{"formula": "As₄OS₃·H₂O", "sg": "#1", "xc": "r2SCAN+D4", "average volume per atom [Å3/atom]": 19.9}
{"formula": "rubidium palladium fluoride RbPdF₃", "sg": "#221", "xc": "HSE06", "average volume per atom [Å3/atom]": 16.2}
{"formula": "barium thorium oxide BaThO₃", "sg": "#63", "xc": "r2SCAN", "average volume per atom [Å3/atom]": 18.2, "lab value": "BaThO3 (Pm-3m): volume 17.98 Å³/atom (diffraction)"}
{"formula": "SrIr2P2", "sg": "P3121", "xc": "r2SCAN", "average volume per atom [Å3/atom]": 18.6}
{"formula": "SnMnSe₂Cl", "sg": "#12", "xc": "r2SCAN+rVV10", "average volume per atom [Å3/atom]": 23.6}
{"formula": "OH2BrCl3", "sg": "Cm", "xc": "optB86b-vdW", "average volume per atom [Å3/atom]": 20.1}
{"formula": "platinum zirconium sulfide Pt₂ZrS₆", "sg": "#162", "xc": "r2SCAN+rVV10", "average volume per atom [Å3/atom]": 21.1}
{"formula": "bismuth oxide Bi₂O₃", "sg": "#114", "xc": "r2SCAN", "average volume per atom [Å3/atom]": 17.4, "lab value": "volume 16.88 Å³/atom (diffraction)"}
{"formula": "Cs-Ag-Au compound Cs₄Ag₃Au", "sg": "#123", "xc": "r2SCAN", "average volume per atom [Å3/atom]": 42.3}
{"formula": "thallium tantalum oxide TlTaO₃", "sg": "#160", "xc": "r2SCAN", "average volume per atom [Å3/atom]": 15.1}
{"formula": "SrPtH2", "sg": "R-3m", "xc": "HSE06", "average volume per atom [Å3/atom]": 17.0}
{"formula": "ZnBiO₂Cl", "sg": "#4", "xc": "HSE06+D3", "average volume per atom [Å3/atom]": 19.3}
{"formula": "Lu-Np-Sc-Pt compound Lu₂NpSc₂Pt₅", "sg": "#63", "xc": "r2SCAN", "average volume per atom [Å3/atom]": 20.3}
{"formula": "Rb3Co2O5", "sg": "P21/m", "xc": "r2SCAN+U", "average volume per atom [Å3/atom]": 18.6}
{"formula": "gadolinium iron silicide GdFeSi₂", "sg": "#63", "xc": "r2SCAN", "average volume per atom [Å3/atom]": 17.0}
{"formula": "cesium cadmium chloride Cs₃CdCl₅", "sg": "#140", "xc": "PBE", "average volume per atom [Å3/atom]": 38.5}